Simulation summary

Calculations on Sr2Ni2GaGe (P4mm) with PBEsol+DMFT yield a largest long-lived d-shell local moment in the paramagnetic state of 0.082 Bohr magnetons, a max. instantaneous d moment of 0.974 Bohr magnetons and a quasiparticle mass enhancement factor m*/m_b of 1.163.

Calculations on rhombohedral Bi2Te3 (at 6 GPa) with r2SCAN+D3(BJ) yield a relative volume variation of -11.97 %.

With DFT-r2SCAN, we obtain for In3Se2S2 (C2/m) (-1.5% biaxial strain in the (001) plane) an average volume per atom of 23.5 Å³ per atom.

With DFT-r2SCAN, we obtain for Ba3Al2Zn (P4/mmm) an electronic DOS in a window of about ±0.2 eV centered on the Fermi energy of 0.808 states/eV per atom, an isotropically averaged Drude plasma energy of 3.893 eV, a Drude ħω_p (ab-plane component) of 4.044 eV, a bare c-axis plasma frequency ω_p,c of 3.572 eV, an orientation-averaged ρλ product of 17.66 10⁻¹⁶ Ω m² and a ρ_0λ within the basal plane of 15.96 10⁻¹⁶ Ω m².

Calculations on ScGaAlN3 (Imm2) with PET-OMAD-S (machine-learned potential) yield an average volume per atom of 9.7 Å³ per atom.

With HSE06+BSE, we obtain for h-BN (P63/mmc) (+1.5% shear strain between [11-20] and [1-100]) a lowest direct exciton binding energy of 0.840 eV, an E_X (lowest bright state) of 5.190 eV and a refractive index at λ = 589 nm from the Bethe–Salpeter equation of 2.188. Experimentally, unstrained BN (hexagonal, P63/mmc) has an exciton binding energy of 130 meV, or 0.13 eV and a refractive index of 1.8.

With MEAM (force field), we obtain for MoPt2-type VPt2 (Immm) (-1% biaxial strain in the (001) plane) an average volume per atom of 14.3 Å³ per atom. Measurements on unstrained VPt2 (Immm) find a volume of 14.39 Å³/atom (diffraction).

Calculations on BaCa2Al (P4/mmm) with MACE-MPA-0 (machine-learned potential) (remark: without LO-TO splitting) yield a top zone-centre optical mode of 188 cm⁻¹.

Calculations on AuAg4 (I4/m) with DFT-PBEsol (remark: without LO-TO splitting) yield a top zone-centre optical mode of 159 cm⁻¹.

With DFT-PBEsol, we obtain for Al3P2Sb (I-4m2) (+2% uniaxial strain along [001]) an energy difference ΔE with respect to the unstrained lattice of 1.960 meV/atom and a uniaxial stress (+ tensile, − compressive) of 1.419 GPa.

Calculations on chalcopyrite CuInS2 (I-42d) with DFT-HSE06 yield a computed band gap of 1.29 eV. When it is measured, the band gap is 1.5 eV (optical absorption and thermoreflectance).

With DFT-PBEsol, we obtain for Na2UO4 (I4/mmm) (remark: without LO-TO splitting) a top zone-centre optical mode of 729 cm⁻¹.

Calculations on SbGaO2S (P4mm) with MACE-MPA-0 (machine-learned potential) yield a softest optical mode frequency at q = 0 (negative if unstable) of -47.91 cm⁻¹.

With GFN1-xTB (tight binding), we obtain for In3AlAs3N (R3m) an average volume per atom of 22.4 Å³ per atom.

Calculations on Mg2Zn2STeSe2 (Pmm2) with DFT-PBEsol (remark: doubtful) yield a low-frequency dielectric constant of 9.1.

Calculations on Cs2AgRhCl6 (P-3m1) (+1% biaxial strain in the (10-10) plane) with DFT-PBEsol yield a computed smallest valence-to-conduction band gap at the same k-point of 1.454 eV.